First-principles data

Fe2Pt2PdNi3 [Pmm2]; PBEsol; volume per atom 12.5 Å³ per atom
SiO2 [C2], -1% biaxial strain in the (001) plane; LDA; volume per atom 16.3 Å³ per atom; vs experiment: unstrained SiO2 (P3121): volume 12.58 Å³/atom (diffraction)